crystal & symmetry & system & observed & theory & result \\
\hline
orthorhombic ordered Mg0.25Cd0.75O & Pmmm, No. 47 & (001)-plane biaxial strain: +1.5% & - & HSE12s & calculated minimum direct band gap 1.619 eV \\
orthorhombic CN & Pnnm, No. 58 & external pressure of 4 GPa & - & rSCAN & calculated minimum direct band gap 4.995 eV \\
monoclinic CdGeBr4 & C2/m, No. 12 & - & - & GW (G₀W₀@HSE06) & calculated minimum direct band gap 4.359 eV \\
tetragonal CdCaO2 & P4/mmm, No. 123 & - & Cd0.5Ca0.5O (alloy, Fm-3m): optical gap 2.83 eV & rSCAN & calculated minimum direct band gap 1.760 eV \\
rhombohedral Cd6MgTe7 & R3m, No. 160 & constrained to the MgZn6Te7 lattice & - & B1WC & calculated minimum direct band gap 2.226 eV \\
monoclinic C8H8BrNO2 & P21, No. 4 & - & - & HSE06+D3(BJ) & calculated minimum direct band gap 3.584 eV \\
triclinic ordered Mg0.25Hg0.25Zn0.5Te0.5Se0.5 & P1, No. 1 & - & - & DFT (r2SCAN) & calculated minimum direct band gap 1.268 eV \\
zircon lutetium vanadate & - & +1% [110] uniaxial strain & unstrained LuVO4 (I41/amd): band gap 3.8 eV (single crystal) & HLE16 & calculated minimum direct band gap 2.853 eV \\
BiPSe3 & P21/m & - & - & PBE0 & calculated minimum direct band gap 1.685 eV \\
orthorhombic ZnMg2Se2Te & Cmc21, No. 36 & - & - & LAK & calculated minimum direct band gap 3.091 eV \\
orthorhombic SnZrTe4 & Cmc21, No. 36 & +1.5% [010] uniaxial strain & - & B1WC & calculated minimum direct band gap 0.994 eV \\
LiGa3As2Se2 & P-4m2 & - & - & SCAN & calculated minimum direct band gap 1.046 eV \\
monoclinic CH7N7O4 & Pc, No. 7 & - & - & r2SCAN0 & calculated minimum direct band gap 4.761 eV \\
trigonal ordered Ba1.5Sr0.5PbO3 & P-3m1, No. 164 & - & - & DD-RSH-CAM+SOC & calculated minimum direct band gap 4.469 eV \\
trigonal AlRbSe2O8 & P-3m1, No. 164 & external pressure of 4 GPa & - & DFT-PBEsol & calculated minimum direct band gap 3.119 eV \\
trigonal Zn2BaAs2 & P-3m1, No. 164 & under biaxial strain of +2% in the (0001) plane, other dimensions fixed & - & TPSSh & calculated minimum direct band gap 0.765 eV; median optical transition energy 3.800 eV \\